First-principles data

[PBE] rhombohedral YbZnS2 in R-3m, lattice fixed to that of EuZnS2 (remark: 4f levels left out): calculated bandgap = 1.9 eV
[PBEsol] orthorhombic Fe3Co3Pt2 in Pmmm, +0.75% strain applied along the [100] axis: density of states within about 0.2 eV of the Fermi energy = 0.990 states/eV per atom, spin polarisation in the vicinity of the Fermi level = -55.92 %, largest local spin magnetic moment μ_spin = 2.782 μB, total energy per atom referenced to zero strain = 0.350 meV/atom
[PET-OMat-S+D3(BJ) (machine-learned potential)] tetragonal PbTiO3 in P4mm, -0.8% uniaxial strain along [110]: mean atomic volume = 13 Å^3/atom [observed: unstrained PbTiO3 (P4mm): volume 12.68 Å³/atom (298 K, diffraction)]
[PBEsol] trigonal ordered CdS0.25Se0.5Te0.25 in P3m1, P3m1 ordering, 20% unlike pairs: a-axis lattice constant = 4.329 Å, c lattice constant = 14.18 Å, density = 5.536 g/cm^3, mean nearest-neighbour (NN) spacing = 2.619 Å
[PBE] orthorhombic Nb2O5 (niobium(V) oxide) in Pmmn, -1% strain applied along the [001] axis: calculated E_g (direct) = 2.802 eV [observed: unstrained Nb2O5 (orthorhombic, Pbam): band gap 3.5 eV]
[PBE] BaSrAsI in R3m: calculated E_g (direct) = 1.476 eV
[PBEsol] LaRh3 in R-3m, +2% uniaxial strain along [11-20]: mean atomic volume = 18 Å^3/atom [observed: unstrained LaRh3 (R-3m): volume 18.06 Å³/atom (diffraction)]
[GFN1-xTB (tight binding)] Ge (germanium) (remark: without LO-TO splitting): top zone-centre optical mode = 228 1/cm [observed: highest zone-centre phonon 300 cm⁻¹ (at room temperature, by Raman spectroscopy, on intrinsic Ge)]
[r²SCAN] tetragonal ordered Mg0.5Zn0.5Se in P4/mmm: mean atomic volume = 20 Å^3/atom
[revTPSS] monoclinic WO3 in P21/c (remark: doubtful: the cell's symmetry or starting geometry may have kept it from a lower structure): hole effective mass (harmonic mean over directions) = 1.617 mₑ
[PBEsol] rhombohedral Zr2Si3C5 in R3m: density = 4.320 g/cm^3, mean nearest-neighbour (NN) spacing = 1.966 Å, a-axis lattice constant = 3.247 Å, c lattice constant = 41.28 Å, mean distance d_avg of the 4 nearest atoms from the Zr site = 2.128 Å
[PET-OMat-S (machine-learned potential)] tetragonal GdMnInO4 in I4mm: softest optical mode frequency at q = 0 (negative if unstable) = 45.15 1/cm
[WC] Zr2FeB2 in P4/mbm, +2.4% shear strain between [001] and [100]: magnetic moment per atom = 0.1 μ_B/atom
[PET-MAD-S 1.6 (machine-learned potential)] hexagonal ordered Hf0.5Zr0.5 in P-6m2, +1% equibiaxial strain in (0001): softest optical mode frequency at q = 0 (negative if unstable) = 90.77 1/cm
[HSE06] monoclinic TaVO5 in Pm, lattice fixed to that of TaNbO5: calculated bandgap = 1.6 eV
[PBEsol] orthorhombic ZrMoSi4 in Cmme: density of states within about 0.4 eV of the Fermi energy = 0.289 states/eV per atom
[PBEsol] tetragonal LaBiGa2O6 in I-42m: hole effective mass (harmonic mean over directions) = 1.415 mₑ
[MACE-MPA-0 (machine-learned potential)] orthorhombic ordered Ga0.5Al0.5As0.5Sb0.5 in Pmm2: mean atomic volume = 27 Å^3/atom
[PBE] Y2GeSiO7 in Cm: a-axis lattice constant = 6.985 Å, b = 9.153 Å, c lattice constant = 4.894 Å, density = 4.242 g/cm^3, mean nearest-neighbour (NN) spacing = 1.795 Å, lattice angle β of the conventional cell = 102.2 deg
[WC] hexagonal Ti4CoAlN2 in P-6m2, +1.5% strain applied along the [0001] axis: density of states within about 0.2 eV of the Fermi energy = 0.759 states/eV per atom, total energy per atom referenced to zero strain = 2.495 meV/atom, σ (uniaxial, tension positive) = 4.274 GPa
[PET-MAD-S 1.6+D3(BJ) (machine-learned potential)] hexagonal ordered Cs0.5Rb0.5MgF3 in P-6m2: elastic stiffness coefficient c44 = 1.97 GPa, VRH Poisson's ratio = 0.356
[r2SCAN+rVV10] monoclinic HfSeTe in C2/m, -1.5% strain applied along the [010] axis: electronic density of states at the Fermi level N(E_F) = 0.099 states/eV per atom
[PET-OMat-S (machine-learned potential)] orthorhombic W5HfSi9 in Fmm2: softest optical mode frequency at q = 0 (negative if unstable) = 44.61 1/cm
[PBE] monoclinic Hf4Zr2CP5 in Cm: density of states within about 0.4 eV of the Fermi energy = 0.375 states/eV per atom